In the lab, unstrained BaBiO3 (monoclinic distorted perovskite, C2/m) shows a highest zone-centre phonon of 570 cm⁻¹ (Raman scattering). Within DFT-PBEsol, monoclinic BaBiO3 in C2/m (+2% biaxial strain in the (001) plane, other dimensions held) (remark: without LO-TO splitting) is found to have a top optical phonon of 438 cm-1.
Within TM, the lutetium iron silicide LuFe2Si2 in #139 is found to have a calculated band gap of 0.00 eV.
Measurements on Mg0.5Zn0.5O (alloy) find a band gap of 4.5 eV (film). ordered Mg0.5Zn0.5O in #166 (-0.8% uniaxial deformation along [0001]) was studied in DFT-HSE06, where its calculated band gap equals 4.11 eV.
the sodium cadmium iodide Na2CdI4 in #65 was studied in MACE-MPA-0 (machine-learned potential), where its shear modulus (Hill average) equals 5.86 GPa, its Young's modulus (Hill average) equals 14.82 GPa, its Poisson's ratio (Hill average) equals 0.264, its longitudinal speed of sound in a polycrystal equals 2.112 km/s, its transverse speed of sound in a polycrystal equals 1.196 km/s and its elastic Debye temperature equals 117.2 K.
the lutetium tungsten oxide LuWO4 in #13 was studied in DFT-PBEsol (remark: without LO-TO splitting), where its top optical phonon equals 822 cm-1.
the mercury gold bismuth arsenide HgAuBi2As2 in #6 was studied in DFT-r2SCAN (remark: doubtful: this method may have relaxed the cell to another structure than the given one), where its lowest optical phonon at the zone centre (negative if imaginary) equals 33.30 cm⁻¹.
Within DFT-r2SCAN, the Mg-Rh-Pd-Zn compound MgRhPdZn in #216 is found to have a phonon-limited resistivity at 300 K of 4.9 μΩ cm.
NaBaP in P-62m was studied in DFT-PBEsol, where its hole mass (harmonic mean over directions) equals 0.312 m_e, its shear modulus (Hill average) equals 24.00 GPa, its Young's modulus (Hill average) equals 59.04 GPa, its elastic constant C11 equals 61.70 GPa and its elastic constant C12 equals 20.50 GPa.
As measured, Si0.5Ge0.5 (alloy, amorphous) has an optical gap of 1.45 eV (film, hydrogenated a-Si,Ge:H, about 50 at.% Ge, glow discharge, Tauc plot). ordered Si0.5Ge0.5 in #187 (at 1.5 gigapascals) was studied in DFT-HSE06, where its calculated band gap equals 0.94 eV.
strontium iron niobate in #225 was studied in r²SCAN+SOC (remark: not the ground state), where its net moment equals 0.50 μB/atom.
Within DFT-r2SCAN, CsRbK2ZnAs2 in #160 is found to have a lowest optical phonon at the zone centre (negative if imaginary) of 28.54 cm⁻¹.
TiV2SiC4 in #156 was studied in DFT-PBEsol, where its bulk modulus equals 205 GPa.
AgBSe2 in #9 (at 2 gigapascals) was studied in PET-MAD-S 1.6 (machine-learned potential), where its volume equals 21.5 Å³/atom.
Within PET-OMAD-S (machine-learned potential), LiCaSeCl in #160 is found to have a lowest optical phonon at the zone centre (negative if imaginary) of -48.17 cm⁻¹.
When unstrained LiNbO3 (R-3) is measured, the volume is 11.26 Å³/atom (diffraction). ilmenite-type LiNbO3 in R-3 (+2% biaxial strain in the (11-20) plane) was studied in CHGNet 0.3.0 (machine-learned potential), where its volume equals 12.0 Å³/atom.
cadmium gallate in #111 was studied in B3LYP, where its volume equals 14.6 Å³/atom.
Experiment gives PdSb2 (Pa-3) a band gap of 0 eV (a metal, no gap). Within vdW-DF3-opt2, PdSb2 in Pnnm is found to have a calculated band gap of 0.00 eV.
the V-Fe-Co-Ga compound VFeCoGa in #216 (biaxial ε∥ = +0.8%, (001) plane) was studied in PBEsol+DMFT, where its largest lasting moment of a d shell in the paramagnet equals 0.583 μB, its largest instantaneous moment of a d shell equals 1.801 μB and its mass enhancement of the quasiparticles equals 1.837.
Within PET-OMAD-S (machine-learned potential), Ag2CdSnSeS3 in #6 is found to have an energy of formation of -0.28 eV/atom.
Sr2GeSiN4 in #82 was studied in PET-OMAD-S+D3(BJ) (machine-learned potential) (remark: without LO-TO splitting), where its top optical phonon equals 856 cm-1.
the strontium zinc oxide Sr2ZnO3 in #62 (biaxial ε∥ = +2%, (100) plane) was studied in rigid-ion Morse (force field), where its energy relative to the unstrained cell equals 4.599 meV/atom and its mean in-plane stress, positive in tension equals 2.447 GPa.
Within PET-OMAD-S (machine-learned potential), the Ru-Pt-Li compound RuPt2Li in #123 is found to have an elastic constant C44 of 74.98 GPa, a Poisson's ratio (Hill average) of 0.217, a longitudinal speed of sound in a polycrystal of 4.086 km/s, a transverse speed of sound in a polycrystal of 2.455 km/s and an elastic Debye temperature of 335.3 K.
Within DFT-r2SCAN, InGeTe2 in #166 ((0001) biaxial strain, ε∥ = +3%, ε⊥ = 0) (remark: without LO-TO splitting) is found to have a top optical phonon of 133 cm-1.
Within DFT-PBEsol, the beryllium cadmium selenide BeCdSe2 in #122 is found to have an elastic constant C13 of 51.02 GPa, an elastic constant C33 of 79.51 GPa, an elastic constant C44 of 38.07 GPa, a Poisson's ratio (Hill average) of 0.303, a longitudinal speed of sound in a polycrystal of 4.382 km/s and a transverse speed of sound in a polycrystal of 2.328 km/s.